compound  space group  system  method  remark  volume per atom [Å³/atom]  observed
CaSb2HfO6  R3  -  DFT (PBEsol)  -  15.8  -
CoSb3  Im-3  at 1.5 GPa  PET-MAD-S 1.6 (machine-learned potential)  -  22.9  CoSb3 (Im-3) at ambient pressure: volume 23.05 Å³/atom (diffraction)
Nb5Ir  Cmmm  -  optB88-vdW  -  17.5  -
InGa4As4Sb  R3m  -  DFT (PBEsol)  -  24.9  -
CdBe3S3Se  Pmm2  -3% strain applied along the [100] axis  MACE-MPA-0 (machine-learned potential)  -  17.5  -
Zr2MoAu  P4/mmm  -  WC  -  18.7  -
VW  Pm-3m  -  DFT-LDA  -  13.9  -
Sn2HgO2Cl2  C2/m  -  rVV10  -  21.9  -
LaIrAs  I41md  -  DFT (PBEsol)  -  21.5  -
HfFe4Pd  F-43m  -  MACE-MPA-0 (machine-learned potential)  -  13.7  -
Zr2CoIr3In2  C222  (010) biaxial strain, ε = +3%  HSE06 hybrid DFT  -  16.9  -
CaAuLi  Imm2  at 6 GPa  r²SCAN+SOC  -  19.4  -
ZrVI6  P-31m  under 4 GPa pressure  DFT-LDA  not the ground state  29.2  -
Sc3SiC  Pm-3m  -  TPSS  -  17.3  -
Na2AgScCl6  R-3  -  DFT (PBEsol)  -  23.8  -
In4BiP3  P-43m  -  r2SCAN meta-GGA  -  28.6  -
CsRbTeSe  P3m1  -  HSE06 hybrid DFT  -  47.1  -
Sc2GaC  R3m  -  r2SCAN meta-GGA  -  17.1  -
Hg2TiSe2S2  Fmm2  -  r2SCAN meta-GGA  -  27.4  -
ZrPdGe  P-6m2  -  PET-OMat-S (machine-learned potential)  -  17.5  -
Sn2Ge5C  Cmm2  -  PET-OMat-S (machine-learned potential)  -  23.3  -
2H-WS2  P63/mmc  -1.5% uniaxial strain along [1-100]  PET-OMAD-S+D3(BJ) (machine-learned potential)  -  16.4  unstrained WS2 (P63/mmc): volume 17.68 Å³/atom (diffraction)
rock-salt ZrN  Fm-3m  -0.8% biaxial strain in the (110) plane  DFT-LDA  -  11.5  unstrained ZrN (Fm-3m): volume 11.99 Å³/atom (diffraction)
Pb4SnSe5  R-3m  -  DFT-LDA  -  26.8  -
Rh  P63/mmc  -  DFT (PBEsol)  -  13.5  Rh (Fm-3m): volume 13.75 Å³/atom (diffraction)
Sr2SnO4  Cmce  under 5 GPa pressure  MACE-MPA-0 (machine-learned potential)  -  14.7  -
WV3Si3Ge  Pm  -  r2SCAN meta-GGA  -  13.7  -
TaIrGe  F-43m  (110) biaxial strain, ε = +1%  r2SCAN meta-GGA  -  18.0  -
Mn2GaSi  Cmmm  -  MACE-MPA-0 (machine-learned potential)  -  12.5  -
Au4Al3  I4/mmm  -  r2SCAN meta-GGA  -  16.5  -
Mg4SnSiO8  F-43m  -  SOGGA11  -  10.7  -
CsRbLi2SnSe4  P2  -  r²SCAN+D3(BJ)  -  30.0  -